Compound; Symmetry; Case; Theory; Remark; Result; experiment
CaWO3; R-3c; -; r²SCAN; doubtful; unit-cell edge length c 13.23 Å; -
MgFeNi2C; P4/mmm; -1.5% uniaxial strain along [100]; GGA-PBEsol; -; "unit-cell edge length c 3.713 Å; D_calc 6.626 g/cm^3; mean nearest-neighbour distance 2.021 Å; minimum first-shell coordination distance d_min of Mg 2.630 Å; maximum first-shell bond length around magnesium 2.660 Å; mean ε_trans 0.308 %"; -
K2NiF4-type Ca2SiO4; -; +2% biaxial strain in the (100) plane; r²SCAN; -; "unit-cell edge length c 11.87 Å; D_calc 3.764 g/cm^3; mean nearest-neighbour distance 1.964 Å; minimum first-shell coordination distance d_min of Si 1.759 Å; maximum first-shell bond length around silicon 1.828 Å; strain perpendicular to the (100) plane -1.339 %"; "unstrained Ca2SiO4 (I4/mmm): a = 3.564, c = 11.66 Å (powder); unstrained Ca2SiO4 (β, P21/c): density = 3.27 g/cm³ (298 K)"
L10 FePt; -; +1% uniaxial strain along [100]; r²SCAN; -; "unit-cell edge length c 3.714 Å; D_calc 14.90 g/cm^3; mean nearest-neighbour distance 2.686 Å; minimum first-shell coordination distance d_min of Fe 2.686 Å; maximum first-shell bond length around iron 2.757 Å; mean ε_trans -0.260 %"; "unstrained FePt (CuAu type (L1_0), P4/mmm): a = 2.719, c = 3.722 Å (primitive tetragonal cell, c/a = 1.369); unstrained FePt (tetraferroplatinum, tetragonal, P4/mmm): density = 15.16 g/cm³"
BaSe2S; P-421m; -1% uniaxial strain along [100]; HSE; -; "unit-cell edge length c 4.365 Å; D_calc 4.845 g/cm^3; mean nearest-neighbour distance 2.502 Å; minimum first-shell coordination distance d_min of S 2.228 Å; maximum first-shell bond length around sulfur 2.228 Å; mean ε_trans 0.369 %"; -
Mo2O3; R-3c; +1.5% uniaxial strain along [11-20]; r²SCAN; -; "unit-cell edge length c 16.73 Å; D_calc 7.572 g/cm^3; mean nearest-neighbour distance 2.049 Å; minimum first-shell coordination distance d_min of O 2.048 Å; maximum first-shell bond length around oxygen 2.133 Å"; -
rutile RuO2; -; +1% uniaxial strain along [100]; r²SCAN; -; "unit-cell edge length c 3.104 Å; D_calc 7.079 g/cm^3; mean nearest-neighbour distance 1.936 Å; minimum first-shell coordination distance d_min of Ru 1.936 Å; maximum first-shell bond length around ruthenium 1.984 Å; mean ε_trans -0.437 %"; "unstrained RuO2 (rutile, P42/mnm): density = 6.97 g/cm³; unstrained RuO2 (tetragonal, P42/mnm): a = 4.491, c = 3.106 Å"
AgCuCdSiTe4; I-4; +2% biaxial strain in the (110) plane; HSE; -; "unit-cell edge length c 12.45 Å; D_calc 5.574 g/cm^3; mean nearest-neighbour distance 2.630 Å; minimum first-shell coordination distance d_min of Te 2.546 Å; maximum first-shell bond length around tellurium 2.914 Å; strain perpendicular to the (110) plane -1.504 %"; -